We ran SCAN on tetragonal PbGe₃ (space group No. 122) and found that its formation energy from the elements is 0.1 eV per atom.
We ran HSE on orthorhombic EuMg₂Ag (space group No. 63) and found that its formation energy from the elements is -0.2 eV per atom.
When tetragonal TiPd (space group No. 123) is calculated with HSE, the formation energy from the elements is -0.6 eV per atom.
We ran N12 on rhombohedral Cu₃Se₂ (space group No. 155) and found that its formation energy from the elements is -0.1 eV per atom. Experiment gives Cu3Se2 (P-421m) a formation enthalpy of -94.6 kJ/mol (powder, 298.15 K, EMF).
We ran r2SCAN+rVV10 on Y2CoGe3 (space group Cm) and found that its formation energy from the elements is -0.7 eV per atom.
We ran r²SCAN on Mo2PtNi (space group I4/mmm) and found that its formation energy from the elements is -0.1 eV per atom.
We ran GGA-PBEsol on tetragonal RuNi₂Al₂Ge (space group No. 139) and found that its formation energy from the elements is -0.5 eV per atom.
When monoclinic NaScSTe (space group No. 9) is calculated with r2SCAN+SOC, the formation energy from the elements is -1.6 eV per atom.
We ran optB88-vdW on orthorhombic Ca₂NiAuIn₄ (space group No. 38) (remark: doubtful: it includes the strain energy of another functional's geometry) and found that its formation energy from the elements is -0.5 eV per atom.
When cubic CaSn₃Se₄ (space group No. 221) is calculated with GGA-PBEsol, the formation energy from the elements is -0.8 eV per atom.
When SrLaCu2Sb2 (space group P-3m1) is calculated with PET-MAD-S 1.6 (machine-learned potential), the formation energy from the elements is -0.9 eV per atom.
When orthorhombic RhPt₃B₄ (space group No. 21) is calculated with r2SCAN+SOC (remark: doubtful: it includes the strain energy of another functional's geometry), the formation energy from the elements is -0.2 eV per atom.
We ran rVV10 on trigonal Ge₂S₃Se (space group No. 164) and found that its formation energy from the elements is -0.2 eV per atom.
We ran MACE-MPA-0 (machine-learned potential) on monoclinic YScO₄ (space group No. 8) and found that its formation energy from the elements is -3.0 eV per atom.
We ran r2SCAN-L on hexagonal VAuAl (space group No. 194) (remark: not the ground state) and found that its formation energy from the elements is -0.3 eV per atom.
When orthorhombic Li₂O (space group No. 62) is calculated with MACE-MPA-0 (machine-learned potential), the formation energy from the elements is -1.8 eV per atom. In experiments on Li2O (Fm-3m), the formation enthalpy is -598 kJ/mol (298 K, Kubaschewski thermochemical tables).